According to DFT-r2SCAN, CdZnP₄ in Pc (+1.5% [010]/[001] shear strain) has a low-frequency dielectric constant of 10.4.

According to DFT-HSE06, Pt₂Sc₂LaMg in C2/m has a volume per atom of 22.1 Å³/atom.

At the MACE-MPA-0 (machine-learned potential) level, Cd₂CaCs₂S₄ in C2/m (-1.2% uniaxial strain parallel to [100]) shows a volume per atom of 30.1 Å³/atom.

According to DFT-PBEsol, Cu₄RhNb in F4̄3m (at 9 GPa) has a calculated bandgap of 0.00 eV.

At the HISS level, Nb₃Si₅As in C2 (remark: without LO-TO splitting) shows a highest-frequency Γ mode without LO–TO splitting of 420 1/cm.

At the mBEEF level, HfSi3CGe3 in Pmm2 shows a volume per atom of 19.3 Å³/atom.

According to r2SCAN+D4, Ga₄SrSe₇ in C2/c has an electron effective mass m* of 0.23 m_e.

At the TM level, AuLiP₂ in Cm shows a volume per atom of 18.4 Å³/atom.

According to MACE-MPA-0 (machine-learned potential), Ag2HgGeTe2S2 in C2 has a shear sound speed (polycrystalline) of 1.361 km s⁻¹ and a Debye temperature (elastic) of 149.8 K.

At the DFT-r2SCAN level, Sr₄SeS₂Te in Pmmm shows a volume per atom of 31.1 Å³/atom.

At the DFT-r2SCAN level, BaSrAl4S4Se4 in C222 (at 2 GPa) shows a low-frequency dielectric constant of 7.9.

According to DFT-r2SCAN, RuCs₂ClBr₅ in I4mm has a formation energy of -1.37 eV per atom.

At the DFT-PBEsol level, BaPtZn2Si in I4mm shows a volume per atom of 20.0 Å³/atom.

At the DFT-PBEsol level, CoFe₂ in Fd3̄m (in the Fe₂Pd lattice) shows a softest optical mode frequency at q = 0 (negative if unstable) of 70.46 1/cm.

According to DFT-r2SCAN, PdCuAl2 in P4/mmm has a volume per atom of 13.6 Å³/atom.

At the DFT-r2SCAN level, ScAg2In in Fm-3m shows a lattice parameter along the a axis of 6.739 Å, a density of 8.150 g cm⁻³ and a mean nearest-neighbour distance of 2.918 Å. When it is measured, a = 6.72 Å (diffraction).